DFT results

Calculations on Zn4SSe2Te (P-4m2) with MACE-MPA-0+D3(BJ) (machine-learned potential) (remark: without LO-TO splitting) yield a highest-frequency Γ mode without LO–TO splitting of 289 cm⁻¹.
Calculations on BaSrScFeO6 (F-43m) (on the lattice of BaSrLaFeO6) with hybrid DFT (HSE06) yield a maximum local spin moment of 3.151 μ_B.
With HSEsol+SOC, we obtain for C₈H₈I₄ (P2₁/c, monoclinic) (on the lattice of C8H8Br4) a calculated minimum vertical band gap of 3.393 eV and a hole effective mass mh* harmonically averaged over directions of 1.044 m0.
With HSEsol, we obtain for Sc2C (P-3m1) (-2.25% biaxial strain in the (0001) plane) a volume per atom of 17 Å³ per atom.
Calculations on intermetallic Co₂PtCu (P4mm, tetragonal) with DFT (PBEsol) yield a volume per atom of 12 Å³ per atom.
Calculations on C5H13N3O3 (P-1) (-2% biaxial strain in the (001) plane) with HSE06+D3(BJ) yield a volume per atom of 9 Å³ per atom. In experiments on unstrained C5H13N3O3 (P-1), the volume is 9.02 Å³/atom (120 K, diffraction).
With hybrid DFT (HSE06), we obtain for CuGe₂As₃ (Imm2, orthorhombic) a volume per atom of 22 Å³ per atom.
With DFT (r2SCAN), we obtain for the mercury zinc telluride HgZn₆Te₇ (I4̄m2, tetragonal) an average electron effective mass of 0.10 m0.
Calculations on Fe3Cu (Pm-3m) with PBEsol+DMFT yield a maximum long-time d-shell magnetic moment in the paramagnetic phase of 1.685 μ_B and a largest unscreened (instantaneous) d-shell local moment of 2.305 μ_B.
Calculations on Y2Pd6Al (C2/m) with DFT (PBEsol) yield a density of electronic states g(E) within roughly 0.2 eV on either side of the Fermi level of 0.346 states/eV per atom.
Calculations on the indium gallium aluminum antimonide InGaAlSb₃ (Cm, monoclinic) (+3% uniaxial strain along [001], other dimensions held) with DFT (r2SCAN) yield a calculated energy gap of 0.4 eV.
Calculations on ZnCuMo2O8 (P-1) with hybrid DFT (HSE06) yield a maximum local spin moment of 0.743 μ_B.
Calculations on the lead tin oxide PbSnO₃ (I4/mcm, tetragonal) (+1.5% biaxial strain in the (001) plane, other dimensions held) with hybrid DFT (HSE06) yield a calculated energy gap of 2.8 eV. Experiment gives unstrained PbSnO3 (Fd-3m) a band gap of 2.8 eV (powder, UV-vis diffuse reflectance).
Calculations on Li4TeO5 (I4/m) with DFT (PBEsol) yield a heat of formation of -1.8 eV per atom.
With DFT (PBEsol), we obtain for the cesium potassium chromium telluride CsK₂Cr₃Te₆ (C2/m, monoclinic) (spins alternating (001) planes) a magnetization M of 0.0 μB/atom.
Calculations on In₂B₂PAs₃ (Cm, monoclinic) (+1.5% biaxial strain in the (010) plane, other dimensions held) with HSE03 yield a calculated energy gap of 0.3 eV.
Calculations on the rubidium fluoride RbF (Fm3̄m, cubic) (on the lattice of CsF) with DFT (LDA) yield a calculated minimum vertical band gap of 5.051 eV. In the lab, unstrained RbF (Fm-3m) shows a band gap of 10.4 eV.
With r2SCAN+SOC, we obtain for Sb₂AsTe (R3̄m, rhombohedral) (remark: doubtful) a density of electronic states g(E) within roughly 0.2 eV on either side of the Fermi level of 0.621 states/eV per atom and an average electron speed at the Fermi level of 9.524 10⁵ m/s.
Calculations on the tin sulfide SnS (P2₁/m, monoclinic) (+2% biaxial strain in the (001) plane) with r2SCAN+rVV10 yield a unit-cell edge length a of 4.338 Å, a b of 4.096 Å, a unit-cell parameter c of 5.912 Å, a mass per unit volume of 5.021 g cm⁻³, an average nearest-neighbour interatomic distance of 2.631 Å and a minimum distance from Sn to its nearest neighbors of 2.631 Å. In the lab, unstrained SnS (herzenbergite, Pnma) shows a density of 5.22 g/cm³.
Calculations on Y₄SiO₈ (C2/m, monoclinic) with HSE06@PBE yield a calculated energy gap of 5.2 eV.
With DFT (PBEsol), we obtain for intermetallic CuCo₂Al₃ (I4/mmm, tetragonal) a lowest q = 0 optical phonon frequency ν_opt (minus sign if imaginary) of 139.5 cm⁻¹.
With DFT (r2SCAN), we obtain for IrCu2Al4 (Cmmm) (at 3 GPa) a largest Cu–ligand distance in the first coordination shell of 3.028 Å and a volume change of -1.914 %.
Calculations on intermetallic Co₆PdNi (Pmm2, orthorhombic) with DFT (PBEsol) yield a unit-cell edge length a of 2.520 Å, a b of 8.080 Å, a unit-cell parameter c of 4.309 Å, a mass per unit volume of 9.815 g cm⁻³ and an average nearest-neighbour interatomic distance of 2.433 Å.
Calculations on intermetallic TiMoIr₂Co₄ (Amm2, orthorhombic) with AM05 (remark: doubtful: it includes the strain energy of another functional's geometry) yield a heat of formation of -0.3 eV per atom.